Crystal & Space group & System & expt. & Theory & Remark & Calculated lowest direct bandgap [eV] \\
\hline
tetragonal AuFPbSe & P4/nmm, tetragonal & - & - & LDA+U & - & 0.803 \\
trigonal Ga$_{6}$S$_{3}$Se$_{2}$Te & P3m1, trigonal & - & - & HSE12 & - & 1.143 \\
tetragonal CdS$_{5}$Sr$_{4}$ & I4/mmm, tetragonal & - & - & HSE06 & - & 2.752 \\
greenockite (cadmium sulphide) & - & +1% [1$\bar{1}$00] uniaxial strain, lateral dimensions fixed & unstrained CdS (P63mc): band gap 2.5 eV (298 K) & r²SCAN & - & 1.586 \\
monoclinic CaO$_{8}$P$_{2}$Zr & C2/m, monoclinic & - & - & HSE06 & - & 5.656 \\
cubic C$_{4}$H$_{6}$AuF$_{6}$N$_{2}$P & Pa$\bar{3}$, cubic & -2% [110] uniaxial strain & - & HISS+SOC & doubtful: the cells may differ in a second way, such as a distortion that only some of them made, so their differences needn't come from the stated change & 6.048 \\
HgInPSe & R3m & - & - & HSEsol & - & 0.489 \\
monoclinic calcium pyroantimonate & P2$_{1}$, monoclinic & - & - & r2SCAN+D3(BJ)-ATM & - & 1.230 \\
tetragonal CaSe$_{4}$Sr & P4/nbm, tetragonal & constrained to the SrCaTe$_{4}$ lattice & - & TASK & - & 2.255 \\
Ga7AlTe2Se6 & P3m1 & +2% uniaxial strain along [1-100] & - & HSE06+D3(BJ) & - & 1.419 \\
MgHg2Te3 & Cmc21 & - & - & HSE06 & - & 1.069 \\
monoclinic HgMg$_{2}$Te$_{4}$Zn & Cm, monoclinic & - & - & DSH & - & 2.059 \\
wurtzite indium phosphide & - & shear strain of +1.5% between the [0001] and [1$\bar{1}$00] directions & InP (P63mc): band gap 1.42 eV (nanostructure, 300 K, photoluminescence) & optB86b-vdW & - & 0.575 \\
monoclinic C$_{6}$H$_{7}$N$_{3}$O$_{3}$ & P2$_{1}$/c, monoclinic & - & - & HSE06+D3(BJ) & - & 4.177 \\
monoclinic PbSe$_{3}$ & P2$_{1}$/m, monoclinic & - & - & HSEsol & - & 0.524 \\
monoclinic C$_{8}$H$_{8}$BrNO$_{2}$ & P2$_{1}$, monoclinic & at a pressure of 1 GPa & - & r2SCAN+D3(BJ)-ATM & - & 2.798 \\